Crystal  Symmetry  Case  expt.  Functional  Remark  Result
Ca2Ir4NiP3  P-4m2  Ir-site Cu (Cu_Ir) (site 3 of 3), 1 of 12 replaced  -  DFT-HSE06  doubtful: it includes the strain energy of another functional's geometry  ΔE_sub 0.37 eV
rutile-type CaCl2  -  -  CaCl2 (Pnnm): volume = 28.09 Å³/atom (diffraction)  r²SCAN+D3(BJ)  -  volume per atom 28.0 A^3/atom
LiScI4  C2/m  isolated sheet, 1L nanosheet  -  rVV10  doubtful  directionally averaged hole effective mass (harmonic mean) 0.701 mₑ
Co2FeSi  P4/mmm  -  Co2FeSi (L2_1 full Heusler, Fm-3m): ordered moment = 2.6 μB (for Fe, 300 K, XMCD at L2)  DFT-PBEsol  -  density of states within about 0.4 eV of the Fermi energy 0.908 states/eV per atom; spin polarisation in the vicinity of the Fermi level -54.62 %; highest spin magnetic moment among all atomic sites 2.656 μB
Cu3Au-type Pt3Sn  -  -  -  AM05  -  density of states within about 0.4 eV of the Fermi energy 0.343 states/eV per atom
RuCo2Ni2Al5  Amm2  (010) slab, film thickness 8.0 Å  -  DFT-PBEsol  -  density of states within about 0.2 eV of the Fermi energy 0.666 states/eV per atom; highest spin magnetic moment among all atomic sites 0.000 μB; spin polarisation in the vicinity of the Fermi level -2.20 %
Ba3Cu4P4  P-3m1  P-site B (B_P) (3-fold site), 1 of 12 replaced  -  DFT-HSE06  -  density of states within about 0.4 eV of the Fermi energy 0.409 states/eV per atom
WFeIr6  P4/mmm  neutral Ir-on-Fe antisite defect (Ir_Fe), 32-atom supercell, referenced to the pure elements  -  DFT-PBEsol  -  E_f 0.72 eV
Zr2NbAg  P4/mmm  (110) slab, film thickness 9.6 Å  -  DFT-r2SCAN  doubtful  density of states within about 0.2 eV of the Fermi energy 1.162 states/eV per atom
MgAlB4  P6/mmm  (11-20) slab, film thickness 7.6 Å  -  DFT-r2SCAN  -  surface energy γ 2.65 J/m²
ScCu9Ga2  C2/m  Hg substituting for Ga, 1 in 6  -  PET-OMat-S (machine-learned potential)  -  ΔE_sub 0.47 eV
KLi2As  R-3m  Ge substituting for As, 1 in 16  -  DFT-r2SCAN  -  ΔE_sub 2.60 eV
Yb2Au3Sn2  C2/m  neutral Sn-site vacancy (V_Sn) (13-fold site), 42-atom simulation cell  -  DFT-r2SCAN  doubtful: the average over energy may be far from the value at the Fermi level itself, and can even change the other way  density of states within about 0.4 eV of the Fermi energy 4.051 states/eV per atom
ScPdGa  Pnma  (001) slab, film thickness 15.0 Å  -  DFT-r2SCAN  -  calculated Eg 0.00 eV
ordered W0.5Mo0.5RhCo2  Amm2  -  -  PBEsol+DMFT  -  maximum dynamically screened moment of a d shell in the paramagnetic state 0.348 μB; maximum short-time (τ = 0) d-shell moment 1.788 μB
WRhPt  I4mm  (110) slab, film thickness 3.9 Å  -  DFT-r2SCAN  doubtful  density of states within about 0.2 eV of the Fermi energy 0.822 states/eV per atom